Calculated properties

1. Nb4Al (space group Fmmm, #69), under uniaxial strain of -1.5% in the [001] direction: GGA-PBEsol volume 17.0 Å³/atom
2. CuHgAlTe3 (space group Cm, #8): r²SCAN+SOC (remark: doubtful: it includes the strain energy of another functional's geometry) formation energy -0.34 eV/atom
3. Sc2Pt6B (space group Fm-3m, #225): WC (remark: doubtful: it includes the strain energy of another functional's geometry) formation energy -0.96 eV/atom
4. Au2CuGa4 (space group C2/m, #12), under an applied pressure of 1 GPa: GGA-PBEsol lattice constant a 12.13 Å, lattice constant b 3.791 Å, mean distance to the nearest neighbour 2.509 Å, mean distance from the Ga site to its first shell of neighbours 2.804 Å
5. TaCo2B (space group P2_1/c, #14): MACE-MPA-0 (machine-learned potential) formation energy -0.50 eV/atom
6. Ba2YInAg2S2Se4 (space group C2/m), +1.5% uniaxial strain along [100]: GGA-PBEsol volume 24.8 Å³/atom
7. calcium ferrite-type CaAl2O4 (space group Pnma, #62), under an applied pressure of 16 GPa: r²SCAN hole mass (harmonic mean over directions) 1.364 m_e
8. Y2Ga2Ge2N (space group I4/mmm): TPSS density of states within about 0.2 eV of the Fermi level 0.387 states/eV per atom
9. Cs2Hg2Br2I3Cl (space group Pm, #6), under uniaxial strain of -1.6% in the [001] direction: GGA-PBEsol mean electron effective mass 0.59 m_e
10. CrAu2Ni (space group I-4m2, #119), under uniaxial strain of -1.2% in the [110] direction: r²SCAN calculated band gap 0.00 eV
11. VCo4Ga3 (space group Cmcm, #63), under an applied pressure of 2.5 GPa: GGA-PBEsol lattice constant a 5.612 Å, lattice constant b 11.40 Å, lattice constant c 5.673 Å, density 9.071 g/cm³, mean distance to the nearest neighbour 2.433 Å, shortest distance from V to its first shell of neighbours 2.426 Å
12. LaPtGa2 (space group Cmmm, #65), (010)-plane biaxial strain: -1.5%: r²SCAN density of states within about 0.2 eV of the Fermi level 0.479 states/eV per atom, energy relative to the unstrained cell 6.197 meV/atom, mean in-plane stress, positive in tension -3.088 GPa
13. zinc-blende ZnSe (space group F-43m, #216), relaxed from R3m: PET-MAD-S 1.6 (machine-learned potential) volume 22.7 Å³/atom; vs experimental value: volume = 22.55 Å³/atom (diffraction)
14. Zr7W6O30 (space group P3, #143): r²SCAN density 6.175 g/cm³, mean distance to the nearest neighbour 1.943 Å, lattice constant a 5.455 Å, lattice constant c 23.19 Å
15. NbOBrI2 (space group C2/m): rev-vdW-DF2 formation energy -1.49 eV/atom
16. TaMo2S4 (space group C2/m, #12): PBEsol+DMFT calculated band gap 0.00 eV
17. Ba2Ca2ZnCu (space group Amm2): GGA-PBEsol volume 35.3 Å³/atom
18. Ruddlesden-Popper Ba2SnO4 (space group I4/mmm): GGA-PBEsol calculated smallest direct gap 3.127 eV
19. Li4CuCl5 (space group R3m, #160): GGA-PBEsol mean electron effective mass 0.46 m_e
20. EuPtAl2 (space group R-3m, #166): HSE density of states within about 0.2 eV of the Fermi level 0.393 states/eV per atom, spin polarisation near the Fermi level 46.45 %, shear modulus (Hill average) 38.75 GPa, Young's modulus (Hill average) 96.77 GPa, largest spin moment on one atom 7.126 μB, energy relative to the Cmcm structure 65.49 meV/atom
21. AgCuHgSiSe4 (space group I-4): r²SCAN+rVV10 volume 23.8 Å³/atom
22. In3GaSe3S (space group Cm, #8): v2-sregTM hole mass (harmonic mean over directions) 0.314 m_e
23. BaSrCa2As2O (space group I4mm, #107): GGA-PBEsol hole mass (harmonic mean over directions) 0.243 m_e
24. C16H24Br4CuN2 (space group C2, #5): PBEsol+DMFT (remark: doubtful: the run may have ended in a false, metastable or unconverged electronic or spin state) largest lasting moment of a d shell in the paramagnet 0.085 μB, largest instantaneous moment of a d shell 0.337 μB, mass enhancement of the quasiparticles 1.026